First-principles data

According to r2SCAN+rVV10, PtKRb(013) (Pnma) has a surface energy of 0.4 J/m². According to r2SCAN's bands fitted to HSE06's (with spin-orbit coupling), ordered K₀.₅Na₀.₅GaSb₄ (Pmn2₁) (temperature: 600, bands: hse06, carriers: electrons, doping: 19) has a band gap of the bands used, in HSE06 with spin-orbit coupling of 0.69 eV. At the BSE on r2SCAN level, H₃O₄N (R3c) shows a linear dichroism of the N K edge of 21.76 Mb and a depth of the N K edge's first peak under the conduction band by the Bethe-Salpeter equation of 7.0 eV. At the HSE06 level, GaInZnGeAs₄ (I4̄) shows a magnetic moment of 0.0 μB per atom. At the r2SCAN level, Al₂InF₇ (Pmc2₁) shows a density of 4.01 g/cm³, an energy above competing phases of 11 meV/atom and a cohesive energy of 5.02 eV/atom. According to r2SCAN+rVV10, ordered InTe₀.₅Se₀.₅ (R3m) has a bulk modulus of 25 GPa. According to linear response in r2SCAN, Rh₂RuTi₃SiP₂ (Amm2) (spin-orbit: if heavy) has an electron-phonon coupling λ of 0.54. At the HSE06 level, LaSbSiO₆ (P2₁/m) shows a volume of 15 Å³ per atom. At the derived from AMSET without the carriers' screening of phonons (r2SCAN's bands fitted to HSE06's, with spin-orbit coupling), and from the phonons' Boltzmann equation (r2SCAN+rVV10) level, AlTe (P6₃/mmc) (temperature: 300) shows a peak figure of merit with holes at 600 K for the lattice scaled from 300 K of 0.060. At the HSE06 level, BN (P6̄m2) shows a calculated least direct gap of 5.95 eV. Experiment gives BN (hexagonal layered, P63/mmc) a smallest direct gap of 6.36 eV (film, 300 K, photocurrent excitation spectroscopy). According to perturbation theory (r2SCAN), Pt₄SrAs₆ (C2/c) has an electronic permittivity, as AMSET was given it of 20.5. According to phonons alone in PBEsol, at 300 K, Ti₂ScB₄C (R3̄m) has a mean free path of electrons at 300 K of 18.6 nm. At the r2SCAN level, Be₂ZnSe₃ (P3m1) shows a bulk modulus of 74 GPa. According to linear response in r2SCAN, ZnBe₂Ti₄B₄ (Cmmm) has an electron-phonon coupling λ in r2SCAN of 0.25. At the TASK level, Be2B2O5 (C2) shows a calculated excess of the least direct gap over the band gap in TASK of 0.42 eV. At the r2SCAN's bands fitted to HSE06's (with spin-orbit coupling) level, Th3Sb4 (I-43d) (temperature: 600, bands: hse06, carriers: electrons, doping: 19) shows a band gap of the bands used, in HSE06 with spin-orbit coupling of 0.06 eV.